Calculated properties

compound & symmetry & case & theory & remark & work function [eV] & experiment \\
\hline
niobium selenide NbSe$_{2}$ & - & ultrathin sheet, under +2.4% of biaxial strain in its plane & GGA-PBEsol & - & 5.68 & - \\
CoP & - & (100) film, about 8 Å thick & DFT-LDA & - & 5.33 & - \\
tetragonal NiBNBi & No. 129 & ultrathin sheet, 1 layer & DFT-LDA & - & 3.68 & - \\
Mo & - & (110)-oriented surface, 20.1 Å film & GGA-PBE & - & 4.58 & work function = 4.95 eV ((110) face) \\
rock-salt InN & No. 225 & (001)-oriented surface, 11.8 Å film & GGA-PBE & - & 4.27 & - \\
rhombohedral titanium nickel silicide TiNiSi$_{4}$ & No. 166 & (11$\bar{2}$0)-oriented surface, 7.3 Å film & GGA-PBEsol & - & 4.59 & - \\
tetragonal copper tin oxide CuSnO$_{2}$ & No. 99 & ultrathin sheet, 2 layers & rev-vdW-DF2 & doubtful & 5.41 & - \\
orthorhombic titanium silicide TiSi & No. 65 & (010)-oriented surface, 10.3 Å film & GGA-PBE & - & 3.64 & - \\
orthorhombic hafnium titanium carbide Hf$_{2}$TiC$_{3}$ & No. 65 & (010)-oriented surface, 13.5 Å film & GGA-PBE & - & 4.31 & - \\
Heusler Co$_{2}$MnGa & - & (110)-oriented surface, 6.0 Å film & GGA-PBEsol & - & 4.75 & - \\
tantalum tungsten sulfide TaW$_{3}$S$_{8}$ & - & ultrathin sheet & GGA-PBEsol & - & 5.82 & - \\
ε-Ag3Sn & Pmmn & (100) surface, 4.9 Å film & GGA-PBE & - & 4.33 & - \\
hexagonal RuPt intermetallic & No. 187 & (11$\bar{2}$0)-oriented surface, 9.6 Å film & r²SCAN+rVV10 & - & 4.98 & - \\
cubic LuH$_{2}$ & - & (111)-oriented surface, 14.5 Å film & PBE+D3 & - & 3.04 & - \\
CaF2-type CoSi$_{2}$ & - & (111)-oriented surface, 9.2 Å film & GGA-PBE & - & 5.16 & CoSi2 (Fm-3m): work function = 4.77 eV (photoemission in ultrahigh vacuum) \\
tetragonal Ta$_{2}$NbRu$_{3}$ intermetallic & No. 123 & (110)-oriented surface, 8.6 Å film & GGA-PBE & - & 4.18 & - \\
B1 NbC & - & (001)-oriented surface, 4.4 Å film & GGA-PBEsol & - & 3.40 & NbC (Fm-3m): work function = 4.02 eV (298 K) \\
orthorhombic GaAl$_{2}$AsSb$_{2}$ & No. 44 & (010)-oriented surface, 6.4 Å film & GGA-PBEsol & - & 4.94 & - \\
orthorhombic titanium nickel silicide TiNiSi$_{2}$ & No. 59 & (001)-oriented surface, 4.8 Å film & RPBE & - & 3.63 & - \\
PdPb2 & I4/mcm & (101) surface, 8.9 Å film & DFT-LDA & - & 4.09 & - \\
hcp Zn & - & (10$\bar{1}$0)-oriented surface, 9.1 Å film & PBE+D3 & - & 4.18 & Zn (hcp, P63/mmc): work function = 4.3 eV \\
Nb & - & (110)-oriented surface, 11.7 Å film & WC & - & 4.94 & work function = 4.63 eV ((110) face) \\
cubic IrInBi intermetallic & No. 216 & (110)-oriented surface, 6.8 Å film & r²SCAN & - & 4.38 & - \\
Zr$_{2}$CSn MAX phase & - & (11$\bar{2}$0)-oriented surface, 5.0 Å film & GGA-PBE & - & 3.28 & - \\